rev-vdW-DF2 gives TaNbTe4 (P-6m2) (-1% biaxial strain in the (0001) plane) a calculated energy band gap of 0.00 eV.

MACE-MPA-0 (machine-learned potential) gives ZnMgO2 (P3m1, No. 156) (P3m1 ordered phase, 17% dissimilar pairs) an E_rel (reference: P3m1 ordering, 33% unlike pairs) of 1.649 meV per atom.

PET-OMat-S (machine-learned potential) gives AlGaInSb3 (P3m1, No. 156) ((0001) biaxial strain, ε = +1%) (remark: without LO-TO splitting) a top zone-centre optical mode of 299 1/cm.

PET-OMat-S (machine-learned potential) gives MnCrP8 (C2) a frequency of the lowest Γ-point optical mode (negative values denote imaginary frequencies) of 148.7 1/cm.

PBE+D2 gives L10 CoFe (P4/mmm) (at 7.5 GPa) a magnetic moment per atom of 2.25 μB per atom. In the lab, CoFe (Pm-3m) shows a net moment of 2.42 μB/atom (at room temperature, by vibrating sample magnetometry, on an annealed powder).

LDA predicts that Zn4SeTe3 (P4mm, No. 99) has an enthalpy of formation of -0.33 eV/atom.

LDA gives manganese metagermanate ilmenite a magnetic moment per atom of 0.00 μB per atom.

PET-OMAD-S (machine-learned potential) gives PbSi3CGe3 (Pmm2) a compression modulus of 78 GPa.

GGA-PBEsol predicts that Sc4ZnMgSe8 (F-43m, No. 216) ((001) biaxial strain, ε = -1%) has a mean atomic volume of 23.6 Å^3/atom.

WC predicts that monoclinic InSe (C2/m) has a calculated energy band gap of 0.47 eV. Experiment gives InSe (phase not stated) a band gap of 1.19 eV (single crystal, 293 K).

EAM (force field) gives Cu3Ni2 (C2/m, No. 12) a frequency of the lowest Γ-point optical mode (negative values denote imaginary frequencies) of 130.0 1/cm.

HSE06@PBE predicts that Cd2STe (P-4m2, No. 115) ((110) biaxial strain, ε = +1.5%) has a calculated energy band gap of 1.04 eV.

GGA-PBE predicts that Li2F (P-3m1) (on the lattice of Ag2F) has a nearest-neighbor distance averaged over all atoms of 2.155 Å and a mean Li-site bond distance (CN = 3) of 2.155 Å.

GGA-PBE predicts that Cs6Cr2O5 (Cm) (+1% uniaxial strain along [100]) has a mean atomic volume of 27.2 Å^3/atom.

LDA predicts that Ni6FeMn (P4/mmm, No. 123) (at p = 10 GPa) has a calculated energy band gap of 0.00 eV.

LDA gives zincblende SnGe a ρ of 5.718 g/cm3, a nearest-neighbor distance averaged over all atoms of 2.623 Å, a unit cell dimension a of 6.058 Å and a mean Sn-site bond distance (CN = 4) of 2.623 Å.

SevenNet-l3i5 (machine-learned potential) gives GaAlIn2As4 (Pm, No. 6) (+1% uniaxial deformation along [100]) a strain-induced change in total energy of 0.564 meV per atom and an applied uniaxial stress (σ > 0 for tension) of 0.688 GPa.

HSE06@PBE gives SnGeO2 (P4/nmm, No. 129) ((001) biaxial strain, ε = -0.8%) a calculated energy band gap of 1.44 eV.

LDA predicts that SnSSe (P-3m1) has a mean atomic volume of 23.0 Å^3/atom.

r²SCAN gives GaInCdTe4 (P222, No. 16) an enthalpy of formation of -0.48 eV/atom.

GGA-PBEsol gives Cu3AsS3 (R3c) a ρ of 5.038 g/cm3, a nearest-neighbor distance averaged over all atoms of 2.229 Å, a unit cell dimension a of 10.19 Å, a c-axis lattice parameter of 7.951 Å and a mean Cu-site bond distance (CN = 3) of 2.231 Å. In the lab, Cu3AsS3 (I-43m) shows a density of 4.5 g/cm³ (approximate).

MACE-MPA-0 (machine-learned potential) gives Pb3Sn2SSe4 (Cm, No. 8) (remark: without LO-TO splitting) a top zone-centre optical mode of 167 1/cm.

HSE gives Mg2AsF (R3m, No. 160) a calculated energy band gap of 1.77 eV.

GGA-PBE predicts that L12 LuPt3 (Pm-3m) has a mean atomic volume of 17.1 Å^3/atom. Measurements on it find a volume of 16.33 Å³/atom (diffraction).

GGA-PBEsol predicts that K2NiF4-type distrontium stannate (I4/mmm, No. 139) ((001) biaxial strain, ε = +2%) has an electron band mass of 0.35 m_e.

GW (G₀W₀@PBE) gives cubic strontium dichloride ((001) biaxial strain, ε = +2%) a calculated min. direct gap of 7.729 eV. Experimentally, unstrained SrCl2 (Fm-3m) has a band gap of 7.5 eV.

LAK gives Ag3Ni (Pm-3m, No. 221) an average Fermi velocity of 5.279 10⁵ m/s.

GGA-PBE predicts that TaPt2Si (Pmc2_1, No. 26) (+1.5% uniaxial deformation along [001]) has a DOS within ~0.2 eV of EF of 0.507 states/eV per atom, a strain-induced change in total energy of 1.167 meV per atom and an applied uniaxial stress (σ > 0 for tension) of 1.447 GPa.

mBJ gives BaTiO3 (Amm2) (+1% biaxial strain in the (001) plane) a calculated energy band gap of 3.01 eV. In experiments on unstrained BaTiO3 (perovskite, P4mm), the band gap is 3.3 eV (approximate).

GGA-PBEsol gives Sn2CdAu (P-3m1, No. 164) a DOS within ~0.2 eV of EF of 0.371 states/eV per atom and an average Fermi velocity of 8.280 10⁵ m/s.

GGA-PBEsol gives Ga4AlPAs4 (R3m) (-1% biaxial strain in the (0001) plane) a unit cell dimension a of 3.934 Å, a c-axis lattice parameter of 48.92 Å, a ρ of 4.835 g/cm3, a nearest-neighbor distance averaged over all atoms of 2.408 Å, a distance from phosphorus to the closest atom in its first coordination shell of 2.356 Å and a distance from P to its farthest first-shell neighbor of 2.391 Å.

HSE predicts that lead zirconate titanate 50/50 (R3m, No. 160) has a calculated min. direct gap of 4.281 eV.